Crystal  Symmetry  System  expt.  Theory  Atomic volume [Å^3/atom]
trigonal Al2In2NP3  P3m1  -  -  WC  20.2
hexagonal AlMo4GeC2  P-6m2  -2.4% isotropic strain within the (10-10) plane  -  r2SCAN  12.9
tetragonal CSe2  P4_2/mnm  -  -  rVV10  29.4
rhombohedral Hg3MgS4  R3m  +2.4% isotropic strain within the (0001) plane  -  MACE-MPA-0+D3(BJ) (machine-learned potential)  25.8
YbFCl  P4/nmm  at 12 GPa  -  MACE-MPA-0 (machine-learned potential)  14.5
Pd2Te3  R-3m  -  -  PBEsol  23.1
monoclinic C2H8CdI2N4S2  P2_1/c  -  volume = 15.94 Å³/atom (293 K, diffraction)  r²SCAN+D3(BJ)  15.4
hexagonal SnPdU  P6_3/mmc  -  -  r2SCAN  20.9